Computed values

PBE+D3(BJ) gives As1 P2 Sb1 (P1, triclinic) (+2.25% shear deformation between [010] and [100]) an average nearest-neighbor distance ⟨dNN⟩ of 2.423 Å, a minimum first-shell distance around Sb of 2.569 Å and a maximum first-shell Sb–neighbour separation r_max of 2.603 Å.

LDA gives Hg3 Se1 Te2 (Imm2, orthorhombic) (at the lattice parameters of Cd3SeTe2) a calculated VBM–CBM gap of 0.00 eV.

r2SCAN gives Cd1 Ti1 (Pm-3m, cubic) an average volume per atom of 18.5 Å^3/atom. In experiments on Cd1 Ti1 (P4/nmm), the volume is 18.88 Å³/atom (diffraction).

WC predicts that ditantalum boride (P-3m1, trigonal) (at the lattice parameters of Ta2C) has an electronic density of states near the Fermi level (within about 0.2 eV) of 0.626 states/eV per atom and a Fermi-surface average of vF of 4.323 10⁵ m/s.

LDA predicts that FeB-type TiSi (Pnma) (-2.4% uniaxial strain along [100]) has an a of 6.256 Å, a b of 3.629 Å, a lattice parameter c of 4.951 Å, a density ρ of 4.488 g/cm³, an average nearest-neighbor distance ⟨dNN⟩ of 2.457 Å and a minimum first-shell distance around Ti of 2.529 Å. In the lab, TiSi (Pnma) shows a = 6.55, b = 3.64, c = 4.99 Å (published cell of synthetic TiSi, on the paper's own axes). In the lab, unstrained TiSi (Pnma) shows a density of 4.21 g/cm³ (X-ray).

PBEsol predicts that CdSnSb2 (R3m) (-4.5% biaxial strain in the (0001) plane) has an electronic density of states near the Fermi level (within about 0.2 eV) of 0.244 states/eV per atom, a Fermi-surface average of vF of 5.767 10⁵ m/s, an energy relative to the unstrained structure of 37.32 meV per atom and an average in-plane normal stress (+ tensile, − compressive) of -3.805 GPa.

SevenNet-l3i5 (machine-learned potential) predicts that MgCdTe2 (P-4m2) has an E_f of -0.68 eV per atom.

PBE gives Tl-2201 (Tl-2201) (I4/mmm, tetragonal) (ε_biax = +3% in the (100) plane) an electronic density of states near the Fermi level (within about 0.4 eV) of 0.122 states/eV per atom, an energy relative to the unstrained structure of 10.77 meV per atom and an average in-plane normal stress (+ tensile, − compressive) of 3.572 GPa.

rev-vdW-DF2 predicts that beta-tin selenide ([100] axis strained uniaxially by -1%) has a maximum first-shell Se–neighbour separation r_max of 3.018 Å and a mean ε_trans of 0.308 %.

rigid-ion Morse (force field) gives BST50 (P4/mmm, tetragonal) (ε_biax = -1.5% in the (110) plane) an energy relative to the unstrained structure of 6.342 meV per atom and an average in-plane normal stress (+ tensile, − compressive) of -5.556 GPa.

PBEsol predicts that In1 Li1 Lu4 S8 (F-43m, cubic) has a hole eff. mass (directional harmonic avg.) of 0.479 m_e.

HSEsol gives a two-dimensional structure of zirconium diselenide an ionization potential of 6.04 eV.

r2SCAN predicts that Cd1 Mg3 Se6 Zn2 (P3m1, trigonal) has a hole eff. mass (directional harmonic avg.) of 0.513 m_e.

rev-vdW-DF2 predicts that a two-dimensional structure of S1 Se5 Sn2 Zr1 has a calculated VBM–CBM gap of 0.17 eV.

PBE+D4 predicts that Ba2 Cu2 P1 Sb1 (P-6m2, hexagonal) has an electronic density of states near the Fermi level (within about 0.2 eV) of 0.212 states/eV per atom.

HSE06@PBE predicts that Al1 Ga2 P3 (Cmc2_1, orthorhombic) has a calculated lowest direct bandgap of 2.447 eV.

PBE gives Re2 Ta1 Ti1 (P2/m, monoclinic) an a of 2.783 Å, a b of 4.379 Å, a lattice parameter c of 5.247 Å, a density ρ of 15.79 g/cm³, an average nearest-neighbor distance ⟨dNN⟩ of 2.690 Å and an angle β between the conventional lattice vectors a and c of 98.74 degrees.

PBEsol predicts that TiWO5 (C2) has an average volume per atom of 11.1 Å^3/atom.

HSE06 predicts that a sheet of WMoO6 (+1.5% biaxial strain in its plane) has a calculated lowest direct bandgap of 1.763 eV.

PET-OMAD-S (machine-learned potential) gives Cd1 Te5 (Pmna, orthorhombic) an average volume per atom of 30.6 Å^3/atom.

PBE predicts that Al2 Rh1 Ru3 Ti2 (P4/mmm, tetragonal) (ε_biax = -2% in the (001) plane) has an electronic density of states near the Fermi level (within about 0.2 eV) of 0.335 states/eV per atom and an average in-plane normal stress (+ tensile, − compressive) of -8.703 GPa.

WC predicts that Hf1 O7 Sn1 Sr3 (I4mm, tetragonal) (remark: doubtful: it includes the strain energy of another functional's geometry) has an E_f of -2.94 eV per atom.

PBEsol predicts that In1 Na1 Pd1 (F-43m, cubic) (at 1.5 GPa) has an electronic density of states near the Fermi level (within about 0.2 eV) of 0.378 states/eV per atom and a Fermi-surface average of vF of 8.504 10⁵ m/s.

r2SCAN+rVV10 predicts that Hf1 Mo1 N2 (P-3m1, trigonal) has an electronic density of states near the Fermi level (within about 0.2 eV) of 0.301 states/eV per atom.

PBE+D3(BJ) predicts that Mo1 Re1 S4 (P-3m1, trigonal) (at 1 GPa) has an average volume per atom of 16.7 Å^3/atom.

r2SCAN predicts that Au1 Cu1 Pd2 Sn2 (P-3m1, trigonal) (at 7.5 GPa) has an average volume per atom of 16.3 Å^3/atom.

LDA predicts that O2 Pb1 Sn1 (Cmc2_1, orthorhombic) (at 4.5 GPa) has a hole eff. mass (directional harmonic avg.) of 1.652 m_e.

r2SCAN predicts that Ba2 O6 Pb1 Ti1 (Amm2, orthorhombic) (ε_biax = +3.6% in the (100) plane) has a hole eff. mass (directional harmonic avg.) of 1.363 m_e.

PBE predicts that Sb3As (R-3m) (+1.5% biaxial strain in the (0001) plane) has a lowest zone-centre optic mode frequency (negative when imaginary) of 42.80 cm-1.

SevenNet-0 (machine-learned potential) predicts that Al1 As1 Ga1 N1 (P3m1, trigonal) (+2% biaxial (0001) strain at constant perpendicular cell length) has an energy relative to the unstrained structure of 6.964 meV per atom and an average in-plane normal stress (+ tensile, − compressive) of 3.155 GPa.

LDA predicts that a two-dimensional structure of ordered GeSe0.5Te0.5 (in-plane uniaxial ε = -1%, ⊥ shortest lattice translation) (remark: doubtful) has a CBM effective mass of 0.14 m_e.

PBEsol predicts that a sheet of Hf2Ti2S4TeSe3 (remark: doubtful) has a work function Φ of 5.35 eV.